Calculated properties

Task: estimate the r2SCAN+D3 result for hcp yttrium in #194.
Answer: volume 33.1 Å³ per atom
In the lab, it shows a volume of 33.18 Å³/atom (diffraction).

Q: What does rVV10 give for InAlP2 in #122?
A: The calculated least direct gap is 1.50 eV.
Experiment gives In0.5Al0.5P (zincblende random alloy, F-43m) a smallest direct gap of 2.6 eV (film, low-temperature optical absorption).

Q: What does LAK give for YCo3B2 in #191?
A: The longitudinal speed of sound is 6.90 km/s, the transverse speed of sound is 4.26 km/s and the Debye temperature is 623 K.
In the lab, it shows a Debye temperature of 573 K (calorimetric, specific heat).

Q: What does r2SCAN+rVV10 give for NdN (neodymium(III) nitride) in #225?
A: The formation energy is -1.67 eV per atom.
In the lab, it shows a formation enthalpy of -327 kJ/mol (rock salt).

Task: estimate the r2SCANh result for BaLa2ZnO5 in I4/mcm.
Answer: volume 15.3 Å³ per atom
Experiment gives it a volume of 15.38 Å³/atom (diffraction).

Task: estimate the optB86b-vdW result for hcp elemental ruthenium in #194.
Answer: longitudinal speed of sound 6.99 km/s, transverse speed of sound 4.07 km/s and Debye temperature 563 K
Measurements on it find a longitudinal speed of sound of 6.78 km/s (single crystal, 295 K), a transverse speed of sound of 3740 m/s (hcp) and a Debye temperature of 580 K (A3).

Q: What does B3LYP give for wolframite-type magnesium molybdate?
A: The calculated band gap is 4.30 eV.
Experimentally, MgMoO4 (C2/m) has an optical gap of 4.97 eV (the energy at which the edge's Urbach tails converge, from 100 to 500 K, by optical absorption, on a single crystal).

Task: estimate the rev-vdW-DF2 result for Ti2Ga in #194.
Answer: formation energy -0.41 eV per atom
Experimentally, it has a formation enthalpy of -117 kJ/mol (powder, 298 K, direct synthesis calorimetry).